Computed values

## Cs2TeSeS (Pnma, orthorhombic)
r2SCAN+rVV10 results
volume: 37 Å³/atom

## CH3NH3SnI3 (R3m, rhombohedral)
r2SCAN+rVV10 results
volume: 20 Å³/atom

## Pb2BiCl (R-3m, rhombohedral)
r2SCAN+rVV10 results
volume: 32 Å³/atom

## YTiVO6 (P2_1/c, monoclinic)
r2SCAN meta-GGA results
volume: 11 Å³/atom

## DyRhBi (F-43m, cubic)
r2SCAN meta-GGA results
volume: 24 Å³/atom

## YThCTe (R3m)
r2SCAN meta-GGA results
volume: 24 Å³/atom

## Ca2ZnPN (P4/mmm, tetragonal)
r2SCAN meta-GGA results
volume: 18 Å³/atom

## SrGaGe (P3m1, trigonal)
GGA-PBEsol results
volume: 24 Å³/atom

## CaHg2 (P6/mmm, hexagonal)
r2SCAN+rVV10 results
volume: 25 Å³/atom

## CsAu (P-62m)
r2SCAN+rVV10 results
volume: 40 Å³/atom
measured: CsAu (Pm-3m): volume = 38.71 Å³/atom (diffraction)

## Sn2Sb2Te3Se2 (P-3m1, trigonal)
r2SCAN+rVV10 results
volume: 30 Å³/atom

## Lu3ScBi4 (Pm-3m, cubic)
r2SCAN meta-GGA results
volume: 29 Å³/atom

## Sr2CoTaO6 (Fm-3m, cubic)
r2SCAN+U results
volume: 12 Å³/atom

## MnNiAs2 (P-3m1, trigonal)
GGA-PBE results
volume: 15 Å³/atom

## Nb3AlB5 (P-62m, hexagonal)
DFT-LDA results
volume: 10 Å³/atom

## Sc3PbN (Pm-3m, cubic)
r2SCAN meta-GGA results
volume: 18 Å³/atom